TiCrP (P-62m) was studied in HSEsol, where its density of electronic states g(E) within roughly 0.2 eV on either side of the Fermi level equals 0.317 states/eV per atom.
SrPbGe2O6 (Fm-3m) was studied in WC, where its E$_f$ equals -1.86 eV/atom.
Within DFT-PBEsol, Ba2MgS3 (P-3m1) is found to have an E$_f$ of -1.82 eV/atom.
Within MACE-MPA-0 (machine-learned potential), Ga$_4$BNP$_4$ (R3m) is found to have a second-order elastic constant C$_{44}$ of 36.47 GPa, a Hill-averaged Poisson ratio of 0.301, a Vickers hardness predicted by an empirical model of 5.862 GPa, a v$_L$ (polycrystal) of 5.750 km s⁻¹, a S-wave velocity of the polycrystalline material of 3.067 km s⁻¹ and a θ$_D$ from elastic constants of 395.1 K.
MnNbO$_3$ (R$\bar{3}$c) (no spin) was studied in DFT-r2SCAN, where its volume per atom equals 11.3 Å³ per atom.
Within GW (G₀W₀@r²SCAN), In7GaSe4S4 (P3m1) (-1.5% biaxial strain in the (0001) plane) is found to have a calculated bandgap of 1.85 eV.
Within DFT-PBEsol, Hf$_2$Zr$_2$CrN$_5$ (Immm) (spins alternating (001) planes) is found to have a magnetization M of 0.00 Bohr magnetons per atom.
Cu$_4$MnSi$_2$S$_7$ (C2) was studied in MACE-MPA-0 (machine-learned potential), where its volume per atom equals 18.2 Å³ per atom.
Within vdW-DF2, C$_4$H$_5$N$_3$O$_5$ (P$\bar{1}$) is found to have a calculated bandgap of 2.59 eV.
C$_{18}$H$_{12}$P$_4$ (P$\bar{1}$) (at 2 GPa) was studied in rVV10, where its effective mass of electrons equals 0.45 m_e.
Within HSE06+BSE, wolframite-type GaTaO$_4$ (+3% biaxial strain in the (001) plane, other dimensions held) (remark: doubtful: the k-points may have missed a band edge, or a crossing of bands) is found to have an E$_B$ of the lowest-lying direct exciton of 0.523 eV.
Within DFT-r2SCAN, CsFeI$_2$Br (C2/m) (spins parallel) is found to have a largest local spin magnetic moment μ$_{spin}$ of 3.408 Bohr magnetons.
Within DFT-HSE06, NbMoC$_2$ (P$\bar{6}$m2) is found to have a density of electronic states g(E) within roughly 0.4 eV on either side of the Fermi level of 0.408 states/eV per atom.
Within r²SCAN+D3(BJ), C$_3$H$_3$BrN$_2$O$_3$ (P2$_1$/m) (-1% biaxial strain in the (001) plane) is found to have an effective mass of electrons of 4.20 m_e.
Mo3Ru3AgAl (Pmm2) was studied in AM05, where its calculated bandgap equals 0.00 eV.
Within rev-vdW-DF2, Zn$_2$Sc$_2$S$_2$Se$_3$ (P$\bar{3}$m1) is found to have a ρ of 4.093 g/cm³, an average nearest-neighbor distance of 2.497 Å, an a-axis lattice constant of 3.915 Å, a lattice parameter c of 15.95 Å and a ⟨d⟩ from the Sc site to its 4 NNs of 2.521 Å.
Na$_2$Ga$_2$SeTe$_3$ (Fmm2) (-2.4% biaxial strain in the (010) plane) was studied in DFT-PBEsol, where its harmonic mean of the directional hole effective masses equals 0.452 m_e, its energy relative to the unstrained structure equals 7.077 meV/atom and its mean in-plane stress σ$_∥$ (positive = tensile) equals -1.751 GPa.
K$_2$NaSnOF$_5$ (I4mm) was studied in SevenNet-l3i5 (machine-learned potential), where its E$_f$ equals -2.56 eV/atom.
Within PET-MAD-S 1.6 (machine-learned potential), In7As3Sb4 (R3) is found to have a lowest zone-center optical phonon frequency (negative if imaginary) of 47.72 cm^-1.
SnC (P6$_3$mc) (+0.8% uniaxial strain along [11-20]) was studied in DFT-PBEsol, where its calculated minimum direct band gap equals 0.844 eV.
Within DFT-r2SCAN, ScPt2Ga (P4/mmm) is found to have a volume per atom of 16.3 Å³ per atom.
Cr$_2$Fe$_3$Ni$_4$ (C2/m) was studied in SevenNet-l3i5 (machine-learned potential), where its volume per atom equals 11.1 Å³ per atom.
LaTiO$_3$ (P3m1) (on the lattice of LaScO3) was studied in DFT-r2SCAN, where its density of electronic states g(E) within roughly 0.2 eV on either side of the Fermi level equals 0.449 states/eV per atom, its spin polarization near the Fermi level equals 100 % and its largest local spin magnetic moment μ$_{spin}$ equals 0.913 Bohr magnetons. Measurements on unstrained LaTiO3 (orthorhombic perovskite, GdFeO3-type, Pnma) find an ordered moment of 0.57 μB (for Ti, neutron powder diffraction).
Fe$_2$PdPtTe$_8$ (C2/m) (+2% biaxial strain in the (001) plane) was studied in DFT-r2SCAN (remark: doubtful: the cells may be in different spin or electronic states, so their differences needn't come from the stated change), where its density of electronic states g(E) within roughly 0.4 eV on either side of the Fermi level equals 0.562 states/eV per atom, its spin polarization near the Fermi level equals -9.82 %, its largest local spin magnetic moment μ$_{spin}$ equals 2.449 Bohr magnetons, its energy relative to the unstrained structure equals 0.414 meV/atom and its mean in-plane stress σ$_∥$ (positive = tensile) equals 0.880 GPa.
Within PBEsol+DMFT, Fe$_2$PtMn$_2$Ni$_2$ (C2/m) is found to have a largest local d moment surviving at long times in the paramagnet of 3.231 Bohr magnetons and a max. instantaneous d moment of 3.471 Bohr magnetons.
Within RPA@r²SCAN, NaHF$_2$ (R$\bar{3}$m) (remark: doubtful: it includes the strain energy of another functional's geometry) is found to have an E$_f$ of -2.35 eV/atom. In the lab, it shows a formation enthalpy of -216.6 kcal/mol (298 K).
gamma-TiAl was studied in RPA@r²SCAN, where its E$_f$ equals -0.42 eV/atom. Experiment gives it a formation enthalpy of -72.7 kJ/mol.
Ir$_3$GaB (R$\bar{3}$m) was studied in BEEF-vdW (remark: doubtful: it includes the strain energy of another functional's geometry), where its E$_f$ equals -0.20 eV/atom.
Within DFT-PBEsol, CsNaBi$_2$Ti$_4$O$_{12}$ (Amm2) (-1.5% biaxial strain in the (001) plane) is found to have an effective mass of electrons of 0.52 m_e.
Within DFT-r2SCAN, TiRh (P4/mmm) is found to have a ρ of 8.458 g/cm³, an average nearest-neighbor distance of 2.682 Å and a ⟨d⟩ from the Rh site to its 8 NNs of 2.682 Å. When TiRh (phase not stated) is measured, the density is 8.31 g/cm³.
Sc$_3$CuO (Cmcm) (at 4.5 GPa) was studied in DFT-r2SCAN, where its volume per atom equals 15.5 Å³ per atom.
CsIF (I4/mmm) was studied in PET-MAD-S 1.6 (machine-learned potential), where its bulk modulus B$_0$ equals 18 GPa.